Simulation summary

We ran BEEF-vdW on InAl3P3As (space group P3m1) and found that its mean atomic volume is 22.9 Å3/atom.
We ran r2SCAN on V₇Pt (space group Im3̄m) and found that its dimensionless electron–phonon coupling λel-ph is 0.516 and its electron mean free path at 300 K is 6.077 nm.
We ran SevenNet-0 (machine-learned potential) on Heusler VCo₂Al and found that its ΔEf is -0.43 eV per atom.
We ran r2SCAN on BP (space group R-3m) (remark: without LO-TO splitting) and found that its highest Γ-point phonon frequency is 844 1/cm. Measurements on BP (zinc blende, F-43m) find a highest zone-centre phonon of 794 cm⁻¹ (300 K, Raman scattering).
We ran PET-OMat-S (machine-learned potential) on Sc₃Ru₂Au (space group Cmmm) (remark: without LO-TO splitting) and found that its highest Γ-point phonon frequency is 262 1/cm.
We ran PET-OMAD-S (machine-learned potential) on Ti₃CoIr₂Al₆ (space group Cmmm) and found that its frequency of the lowest Γ-point optical mode (negative values denote imaginary frequencies) is 100.5 1/cm.
When LaAuGa₆ (space group P4/mmm) ((100) in-plane biaxial strain of -1%) is calculated with PBEsol, the computed band gap is 0.00 eV.
When ordered Zr₁.₅Hf₀.₅N (space group Amm2) is calculated with MS-PBEl (remark: doubtful: it includes the strain energy of another functional's geometry), the ΔEf is -1.22 eV per atom.
When Ni₂CuSn (space group I4̄m2) is calculated with BEEF-vdW, the computed band gap is 0.00 eV.
We ran LDA on antiferroelectric KCN (shear strain of +4.5% between the [001] and [100] directions) and found that its E_strained − E_unstrained is 0.510 meV/atom and its shear stress is 0.206 GPa.
We ran HISS on ordered Zn₀.₂₅Hg₀.₇₅Se (space group Amm2) and found that its computed band gap is 0.80 eV.
When InGa₆P₇ (space group Imm2) is calculated with PBEsol, the a-axis length is 3.885 Å, the lattice constant b is 27.25 Å, the cell length c is 5.501 Å, the ρ_calc is 4.277 g/cm3, the ⟨dNN⟩ is 2.365 Å and the minimum first-shell distance around Ga is 2.349 Å.
When CoV₂S₆ (space group C2/m) is calculated with MVS, the net spin moment is 0.11 Bohr magnetons per atom.
When Mo₃Pb (space group Pm3̄n) (at the lattice parameters of Mo₃Sn) is calculated with r2SCAN, the density of states N(E) averaged over approximately EF ± 0.2 eV is 0.590 states/eV per atom.
We ran PBEsol on D03 Fe₃Si (under uniaxial strain of -3.6% in the [110] direction) and found that its density of states N(E) averaged over approximately EF ± 0.2 eV is 0.974 states/eV per atom, its mean Fermi speed is 1.958 10⁵ m/s, its spin polarisation of the electronic states near the Fermi level is 24.36 %, its largest atomic spin magnetic moment is 2.444 μ_B, its E_strained − E_unstrained is 13.48 meV/atom and its σ (uniaxial, tension positive) is -10.65 GPa. Measurements on unstrained Fe3Si (Cu2MnAl type, Fm-3m) find an ordered moment of 2.15 μB (for Fe, Fe II site).
We ran PBEsol on Cu2CdSiS2Se2 (space group Fmm2) and found that its ΔEf is -0.45 eV per atom.